crystal & symmetry & system & theory & remark & result & observed \\
\hline
Sc2Co3Si & P63/mmc & (10-10) surface, no spin & PBEsol & - & E_vac − EF 3.6 eV & - \\
CuO & Pbam & - & r2SCAN+U & - & K0 154 GPa & - \\
rhombohedral Sb₄Se₃ & R-3m & - & optB86b-vdW & - & magnetic moment per atom 0.0 μB/atom & - \\
cubic H₃Tb & P2₁3 & - & HSE06 & 4f levels left out & calculated VBM–CBM gap 0.5 eV & - \\
hexagonal Fe₂Nb & P6₂22 & (0001)-oriented surface & r2SCAN+rVV10 & - & surface formation energy 2.4 J m⁻² & - \\
orthorhombic O₂Te & Pnma & - & HSE06 & - & calculated VBM–CBM gap 4.2 eV & O2Te (P43212): band gap = 3.69 eV (powder, 295 K, diffuse reflectance) \\
NiRuTaO6 & Cmmm & - & HSE06 & - & enthalpy of formation -1.8 eV per atom & - \\
CoMoN2 & P63/mmc & (10-13) surface, no spin & PBEsol & - & E_vac − EF 4.5 eV & - \\
monoclinic AlCuLa₂O₆ & P2₁/c & - & r2SCAN+U & - & shear modulus 63 GPa; E 165 GPa & - \\
tetragonal Ge₂Hf₉O₃₂Zr₅ & P-42m & - & HSE06 & - & magnetic moment per atom 0.0 μB/atom & - \\
tetragonal Ga₂PRh₄ & P4/mmm & - & r²SCAN & - & calculated VBM–CBM gap 0.0 eV & - \\
tetragonal CuF₄Fe₂O₂ & P4₂/mnm & - & r2SCAN+rVV10 & - & calculated VBM–CBM gap 1.3 eV & - \\
CoNbTe2 & P21/c & - & r2SCAN+rVV10 & - & theoretical density 7.41 g/cm³; E_hull (compound itself excluded from the hull) 77 meV/atom; atomisation energy per atom 4.57 eV per atom; density of states at the Fermi level 0.47 per eV per atom & - \\
triclinic MoO₇V₂ & P-1 & - & HSE06+D3 & - & calculated VBM–CBM gap 2.1 eV & - \\
monoclinic AlCaO₆ScSi & P2₁/c & - & diffusion Monte Carlo on cohesion (with LDA's fixed nodes, against r2SCAN) & - & DMC correction to E_coh -0.03 eV per atom & - \\
monoclinic Ag₂O₆SbTa & C2/m & - & the RPA on the volume (on r2SCAN's orbitals) & - & equilibrium volume V0 within the random phase approximation (RPA) 14.18 Å^3/atom & - \\
monoclinic Br₂MoO & C2/m & - & r2SCAN+U+rVV10 & - & largest atom-resolved magnetic moment 1.52 μB; spontaneous magnetization 0.00 T; energy by which FM order is favored over the best competing order -12 meV per magnetic atom & - \\
Ruddlesden-Popper Ba₂O₄Zr & - & - & diffusion Monte Carlo on cohesion (with LDA's fixed nodes, against r2SCAN) & - & DMC correction to E_coh -0.01 eV per atom & - \\
orthorhombic Fe₆VW & Amm2 & - & OFR2 & - & theoretical density 10.44 g/cm³; density of states at the Fermi level 0.94 per eV per atom & - \\
tetragonal GeHgSb₂ & I-42d & - & r2SCAN+rVV10 & - & enthalpy of formation 0.1 eV per atom & - \\
trigonal Cr₂Se₅W & P312 & - & r2SCAN+rVV10 & - & calculated VBM–CBM gap 0.0 eV & - \\
monoclinic BaMnO₅Ta & C2/m & - & r2SCAN+U & the magnetic order is undecided & magnetic moment per atom 0.2 μB/atom & - \\
ZnTa2O5 & P-1 & - & r²SCAN & - & enthalpy of formation -2.5 eV per atom & - \\
orthorhombic Ni₂ThZr₃ & Fmm2 & - & r²SCAN & - & magnetic moment per atom 0.0 μB/atom & - \\
Hf3Mn2GaN & Fd-3m & - & PBEsol & - & shear modulus 91 GPa; E 232 GPa & - \\
monoclinic FeGe₄Ni₃ & Pm & - & r²SCAN & - & shear modulus 64 GPa; E 165 GPa & - \\
monoclinic CoLaS₅Th & Cc & - & r2SCAN+rVV10 & - & volume 22 Å^3/atom & - \\
monoclinic O₃SScTa & Cm & - & r2SCAN+rVV10 & - & theoretical density 6.33 g/cm³; E_hull (compound itself excluded from the hull) 76 meV/atom; atomisation energy per atom 6.99 eV per atom & - \\
triclinic Ni₂O₅Sc₂ & P-1 & - & r2SCAN+U & - & enthalpy of formation -2.7 eV per atom & - \\
monoclinic NbP₅Ti₃ & P2₁/m & - & r2SCAN+rVV10 & - & volume 16 Å^3/atom & - \\
hexagonal NTh & P6₃/mmc & - & r²SCAN & - & volume 17 Å^3/atom & NTh (Fm-3m): volume = 17.01 Å³/atom (diffraction) \\
trigonal B₁₈Cl₃₂Co₃N₁₈Ni₄V₉ & P3m1 & - & r2SCAN+rVV10 & - & volume 16 Å^3/atom & - \\